According to r²SCAN, Ba<sub>2</sub>LuRuO<sub>6</sub> (space group Fm-3m) (started as R-3) (remark: not the ground state) has a volume of 14.3 Å^3/atom. As measured, Ba2LuRuO6 (Fm-3m) has a volume of 14.15 Å³/atom (diffraction).
At the TM level, NbOs3 (space group Pm-3m) shows a volume of 14.7 Å^3/atom.
At the r²SCAN level, Cu<sub>2</sub>CdGeS<sub>2</sub>Te<sub>2</sub> (space group Fmm2) shows a volume of 24.0 Å^3/atom.
According to GGA-PBEsol, YZnSn2 (space group P4/nmm) has a volume of 22.4 Å^3/atom.
At the rev-vdW-DF2 level, ZrMo<sub>2</sub>SnSe<sub>8</sub> (space group P2/m) (at 4 GPa) shows a volume of 21.1 Å^3/atom.
According to r²SCAN, Cr2GaC MAX phase (space group P63/mmc) has a volume of 10.9 Å^3/atom.
At the TM level, In<sub>4</sub>As (space group P-3m1) shows a volume of 23.9 Å^3/atom.
At the AM05 level, ZrCo2Sb2 (space group P-3m1) (at 3 GPa) shows a volume of 17.3 Å^3/atom.
At the r²SCAN level, Ga<sub>4</sub>NP<sub>3</sub> (space group P3m1) (at 12 GPa) shows a volume of 16.3 Å^3/atom.
According to HSE, RbCrVCl<sub>6</sub> (space group P-31c) (+0.5% biaxial strain in the (0001) plane) has a volume of 28.7 Å^3/atom.
At the GGA-PBEsol level, Ti<sub>4</sub>Mn<sub>3</sub>Fe (space group I4/mmm) (+0.8% uniaxial strain along [001]) shows a volume of 12.6 Å^3/atom.
At the BEEF-vdW level, In<sub>3</sub>HfRh<sub>8</sub> (space group P3m1) shows a volume of 16.9 Å^3/atom.
At the r²SCAN level, Ru2CoPt4Ti (space group P4/mmm) (remark: not the ground state) shows a volume of 14.4 Å^3/atom.
According to r²SCAN, SiNiGe (space group Pnma) has a volume of 14.3 Å^3/atom.
According to Stillinger-Weber (force field), Zn<sub>3</sub>STe<sub>2</sub> (space group C222) (-1.5% biaxial strain in the (001) plane) (remark: doubtful: it relaxed to a cell whose proportions differ from the given one's by over 8%) has a volume of 23.7 Å^3/atom.
At the PET-MAD-S 1.6 (machine-learned potential) level, MoPt<sub>4</sub> (space group I4/m) (+2.4% biaxial strain in the (001) plane) shows a volume of 15.5 Å^3/atom.
According to GGA-PBEsol, K<sub>2</sub>MgIBr<sub>3</sub> (space group Immm) (at 1.5 GPa) has a volume of 32.7 Å^3/atom.
At the HSE level, titanium sesquisulfide (space group R-3) (+3% uniaxial strain along [11-20]) shows a volume of 17.7 Å^3/atom.
According to GGA-PBEsol, Au2HgSiSe4 (space group I-42m) has a volume of 24.9 Å^3/atom.
At the PET-MAD-S 1.6 (machine-learned potential) level, Zr<sub>12</sub>In<sub>2</sub>SnBi (space group Fm-3) shows a volume of 22.7 Å^3/atom.
At the r2SCAN+rVV10 level, Fe<sub>3</sub>MnPtNi<sub>7</sub> (space group Pmmm) shows a volume of 11.5 Å^3/atom.
At the r2SCAN+rVV10 level, Zr<sub>3</sub>TaSe<sub>8</sub> (space group R-3m) shows a volume of 25.3 Å^3/atom.
At the GGA-PBEsol level, MnAl4 (space group I4/m) shows a volume of 14.1 Å^3/atom.
At the PET-OMAD-S (machine-learned potential) level, La<sub>4</sub>Y<sub>3</sub>AlO<sub>12</sub> (space group P-1) (-1.2% biaxial strain in the (100) plane) shows a volume of 14.1 Å^3/atom.